Calculated properties

r²SCAN+rVV10 predicts that orthorhombic Ni2TaTeSe (Pnma) has a density of 9.08 g/cm³, an energy above competing phases of -7 meV/atom, a cohesive energy of 5.18 eV/atom and a states at Fermi level of 0.52 per eV per atom.
PBEsol gives MgPd6SnB (F-43m) a mean linear thermal expansion at 300 K in the full quasi-harmonic approximation by PBEsol of 13.2 10⁻⁶/K and a share of the other modes' expansion at 300 K that stiffening modes cancel, by PBEsol of 0.0 %.
HSE06 predicts that monoclinic CrCsBr3 (C2/c) has a computed band gap of 2.80 eV.
the static χ⁽²⁾, static, by perturbation theory predicts that K2LiNbO4 (C2/m) has a largest static d for like polarisations of 0.00 pm/V and a powder-averaged static d of 0.00 pm/V.
HSE06 gives orthorhombic AuNa2Sb (Cmcm) a computed band gap of 0.66 eV.
HSE06 predicts that rhombohedral HfCu2Br6 (R-3) has a computed band gap of 3.02 eV.
r²SCAN gives hexagonal BiPtBa (P63/mmc) an energy of formation of -0.87 eV/atom.
r²SCAN gives Pb3GeO5 (P21) a density of 8.29 g/cm³, an energy above competing phases of -3 meV/atom and a cohesive energy of 4.42 eV/atom.
r²SCAN+rVV10 predicts that PbCdCl4 (I41/a) has a net moment of 0.00 μB/atom.
PBEsol, fully quasi-harmonic gives orthorhombic SnMoTi2 (Cmcm) a mean linear thermal expansion at 300 K in the full quasi-harmonic approximation by PBEsol of 8.5 10⁻⁶/K.
vdW-DF3-opt2 predicts that tetradymite-type Sb2Te2Se (R-3m) has a density of 6.25 g/cm³ and a states at Fermi level of 0.002 per eV per atom.
linear response in PBEsol gives cubic PdTeSe (P213) an electron-phonon coupling λ of 0.72.
r²SCAN, averaged at 300 K predicts that orthorhombic Cu3NaO2 (Ibam) has a mean hole mass of 1.534 mₑ.
HSE06 gives tetragonal AgO (I41/a) a computed least direct gap of 1.13 eV.
r²SCAN+rVV10 with independent particles and HSE06's gap gives TaNbO2Cl4 (C2) an electronic permittivity by independent particles of 5.08, a limiting solar efficiency of a film 500 nm thick of 9.8 % and an absorption coefficient at 589 nm of 1.22 per μm.
As measured, Rb2WO4 (C2/m) has a volume of 20.38 Å³/atom (diffraction). r²SCAN predicts that Rb2WO4 (C2/m) has a volume of 20.4 Å³/atom.